{"formula": "thortveitite-type cobalt pyroarsenate (110)", "case": "9.9 Å thick film", "xc": "r²SCAN", "largest spin moment on one atom [μB]": 2.671}
{"formula": "GdTl₉Te₆", "sg": "I4/m, #87", "xc": "v2-sregTM", "largest spin moment on one atom [μB]": 6.783}
{"formula": "Tl2RuCl2Br4", "sg": "C2/m", "case": "(001) surface, 11.6 Å film", "xc": "r²SCAN", "largest spin moment on one atom [μB]": 1.414}
{"formula": "NaCuF3", "sg": "Pnma", "case": "(001) surface, 5.4 Å film", "xc": "HSE12s", "largest spin moment on one atom [μB]": 0.868}
{"formula": "orthorhombic La₂CoO₄", "sg": "Cmce, #64", "xc": "HSE03", "largest spin moment on one atom [μB]": 2.617, "expt.": "ordered moment 2.9 μB (for Co)"}
{"formula": "angelellite (Fe₄As₂O₁₁)", "xc": "r²SCAN", "remark": "not the ground state", "largest spin moment on one atom [μB]": 4.044, "expt.": "ordered moment 3.34 μB (for Fe, neutron powder diffraction)"}
{"formula": "GdOCl", "sg": "P4/nmm", "case": "(100) surface, 5.8 Å film", "xc": "PBEsol", "largest spin moment on one atom [μB]": 6.858}
{"formula": "SrVZnF6", "sg": "P312", "case": "(11-20) surface, 5.4 Å film", "xc": "HSE06", "largest spin moment on one atom [μB]": 2.343}
{"formula": "CoTcCl₆", "sg": "P3̄1m, #162", "case": "neutral Tc-on-Cl antisite, periodic cell with 24 atoms", "xc": "MGGAC", "largest spin moment on one atom [μB]": 2.708}
{"formula": "CuGeO3", "sg": "C2/m", "case": "sheet, 1 layer", "xc": "r2SCAN+D3(BJ)", "remark": "not the ground state", "largest spin moment on one atom [μB]": 0.689}
{"formula": "CePdGa₆", "sg": "P4/mmm, #123", "case": "Ge on the Ga site (next to 5 Ga), 1/24 substitution", "xc": "PBEsol", "largest spin moment on one atom [μB]": 0.407}
{"formula": "La₃PuBr₁₂", "sg": "P6̄, #174", "xc": "PBEsol", "largest spin moment on one atom [μB]": 5.021, "energy of mixing from PuBr3 and LaBr3 in the P63/m structure [meV/atom]": 7.700}